## Hf1 Ir1 Pd1 Sc1 in F-43m, (1 1 0) facet, 4.6 Å film
HISS+SOC results
remark: doubtful: it includes the strain energy of another functional's geometry
surface energy: 1.57 J/m²

## Al1 Nb6 Pt1 in Pm-3
DFT-r2SCAN results
density of states within about 0.4 eV of the Fermi level: 1.135 states/eV per atom

## Ba2 Bi5 Ga1 in I4mm, lead replacing bismuth (12-fold site), 1 in 20
DFT-HSE06 results
remark: doubtful: it includes the strain energy of another functional's geometry
substitution energy: -0.20 eV

## CoPt in R3m, (11-20) surface, 4.0 Å film
DFT-r2SCAN results
mean distance to the nearest neighbour: 2.447 Å
distance between the film's outermost nuclei: 2.652 Å
shortest distance between two atoms: 2.153 Å

## Pt3 W1 in Pmmn, (0 0 1) facet, 9.7 Å film
DFT-r2SCAN results
mean distance to the nearest neighbour: 2.685 Å
distance between the film's outermost nuclei: 7.783 Å
shortest distance between two atoms: 2.632 Å

## Sc2Ni3Zn in P63/mmc, Ti substituting for Sc, 1 in 12
DFT (LDA) results
density of states within about 0.4 eV of the Fermi level: 0.734 states/eV per atom

## Ni4 Ti3 in R-3, rhodium replacing nickel (14-fold site), 1 in 16
DFT-PBEsol results
substitution energy: -0.88 eV

## EuIn4, (110) film, about 9 Å thick, with Mg for the outermost In
DFT-PBEsol results
work function: 3.28 eV

## Ga6AlInAs7Sb in Cm
DFT-PBEsol results
remark: doubtful: the gap is so narrow that the bands may be inverted
hole mass (harmonic mean over directions): 0.064 m_e

## La2Cu4Zn3In in P-4m2, neutral Cu vacancy (site 2 of 3), 30-atom cell, from the pure elements
BEEF-vdW results
remark: doubtful: it includes the strain energy of another functional's geometry
defect formation energy: 0.24 eV

## titanium monosulphide (TiS) in P-6m2, chlorine replacing sulfur, 1 in 27
WC results
density of states within about 0.4 eV of the Fermi level: 0.350 states/eV per atom

## Co4 Fe4 Ni5 in I4/m, (1 0 0) facet, 4.5 Å film
PBEsol+DMFT results
largest lasting moment of a d shell in the paramagnet: 2.826 μB
largest instantaneous moment of a d shell: 2.931 μB

## thortveitite-type dicalcium diarsenate in C2/m, (1 1 0) facet, 16.6 Å film
DFT-PBEsol results
remark: doubtful: the cells may differ in a second way, such as a distortion that only some of them made, so their differences needn't come from the stated change
computed smallest direct gap: 3.630 eV

## W3CrB4 in Imm2, (100) surface, 6.1 Å film
DFT-PBEsol results
surface energy: 4.05 J/m²

## In3 Sc1 Zr2 in Cmmm, (1 0 0) facet, 8.8 Å film
MS0 results
remark: doubtful: it includes the strain energy of another functional's geometry
surface energy: 1.27 J/m²

## C1 N1 Nb2 Ta2 in P3m1, (11-20) facet, 7.8 Å film
DFT-HSE06 results
density of states within about 0.2 eV of the Fermi level: 0.485 states/eV per atom

## Ba1 Ru1 Y3, thin film exposing the (001) face, about 13 Å thick (on the ordered crystal's own axes), with La for the outermost Ba
DFT-HSE06 results
net moment: 0.25 μB per atom

## Au2 Mn1 Pd9 in P4/mmm, silver replacing gold, 1 in 4
DFT (LDA) results
density of states within about 0.4 eV of the Fermi level: 1.129 states/eV per atom
spin polarisation near the Fermi level: 6.20 %
largest spin moment on one atom: 3.780 μB

## Na in Im-3m, Bi substituting for Na, 1 in 32
PET-OMat-S (machine-learned potential) results
substitution energy: -0.87 eV

## BeCd3S2Te2 in R3m
DFT-r2SCAN results
mean electron mass: 0.15 electron masses

## TlMnAsI6 in P312, (11-20) surface, 3.7 Å film
DFT-HSE06 results
largest spin moment on one atom: 4.478 μB

## FeZn2 in I41/amd, (001) surface, 10.9 Å film
DFT-HSE06 results
computed band gap: 0.00 eV

## Ga1 O2 P1 S2 in P1, tellurium replacing sulfur (site 1 of 2), 1 in 12
PET-OMat-S (machine-learned potential) results
substitution energy: 1.02 eV

## YbAs in Fm-3m
DFT-PBEsol results
density of states within about 0.4 eV of the Fermi level: 5.112 states/eV per atom

## Ba4 Co4 Ge1 Si3 in I4mm
SOGGA results
density of states within about 0.4 eV of the Fermi level: 0.751 states/eV per atom

## Hg1 Mg1 S2 in Pmc21
PBEsol+D3(BJ) results
computed band gap: 1.20 eV

## Ag4 Te4 Ti1 in I-42m, hafnium replacing titanium, 1 in 4
DFT-HSE06 results
computed widest gap near the Fermi level: 1.656 eV
computed gap between filled and empty levels: 1.656 eV

## Ag1 Au5 Cu1 Pd1 in C2/c
PET-OMAD-S (machine-learned potential) results
volume: 15.9 Å³ per atom

## RbScS2 in R3m
MACE-MPA-0 (machine-learned potential) results
volume: 24.8 Å³ per atom
expt.: RbScS2 (R-3m): volume 23.98 Å³/atom (293 K, diffraction)

## Au2 Se4 Sn1 Sr1 in I222, (0 1 0) facet, 11.8 Å film
DFT-HSE06 results
electron affinity: 3.95 eV

## Fe1 Si1 U1 in Pnma, (0 1 0) facet, 5.8 Å film
MACE-MPA-0 (machine-learned potential) results
surface energy: 1.78 J/m²

## Ca1 Co1 O5 Te1 in C2/c, (0 1 0) facet, 9.2 Å film
DFT-PBEsol results
density of states within about 0.2 eV of the Fermi level: 0.372 states/eV per atom
spin polarisation near the Fermi level: -100 %
largest spin moment on one atom: 2.499 μB